Within r2SCAN, aluminum selenide (Al2Se3) in Cm, no. 8 is found to have an atomic volume of 25.3 Å^3/atom. Experiment gives Al2Se3 (Cc) a volume of 24.63 Å³/atom (diffraction). MgGaVS3Se in Cm was studied in r2SCAN, where its atomic volume equals 23.4 Å^3/atom. Within MACE-MPA-0 (machine-learned potential), MgHf2In3 in P4/mmm, no. 123 is found to have an atomic volume of 21.9 Å^3/atom. Within HSE06, RbCo2Se2 in I4/mmm, no. 139 (remark: doubtful) is found to have an atomic volume of 23.1 Å^3/atom. Sr2IrCd2 in C2/m, no. 12 was studied in r2SCAN, where its atomic volume equals 28.5 Å^3/atom. Hg5Se3Te2 in Imm2, no. 44 was studied in Stillinger-Weber (force field), where its atomic volume equals 30.3 Å^3/atom. Within r2SCAN, Cd2SeTe in I-42d, no. 122 is found to have an atomic volume of 31.9 Å^3/atom. Within r2SCAN, In4AlAs3Sb2 in Cm, no. 8 is found to have an atomic volume of 29.8 Å^3/atom. Within PBEsol, Ba2AgPd3Zn4 in C222, no. 21 is found to have an atomic volume of 20.7 Å^3/atom. Within PET-OMat-S (machine-learned potential), TaRh2Ga in P4/mmm, no. 123 is found to have an atomic volume of 14.9 Å^3/atom. HfPd2Cu in I4/mmm, no. 139 was studied in SevenNet-0 (machine-learned potential), where its atomic volume equals 15.7 Å^3/atom. Cu2ZnBr4 in P-42m was studied in r2SCAN, where its atomic volume equals 25.3 Å^3/atom. Within PBEsol, InSn in Pmmn, no. 59 is found to have an atomic volume of 26.1 Å^3/atom. Rh3CoGa4 in P4/mmm was studied in PBEsol, where its atomic volume equals 13.0 Å^3/atom. Ni2PtAgCu4 in Pmm2 was studied in HSE03, where its atomic volume equals 12.7 Å^3/atom. Within PET-OMat-S (machine-learned potential), PtSeTe in C2/m is found to have an atomic volume of 24.7 Å^3/atom.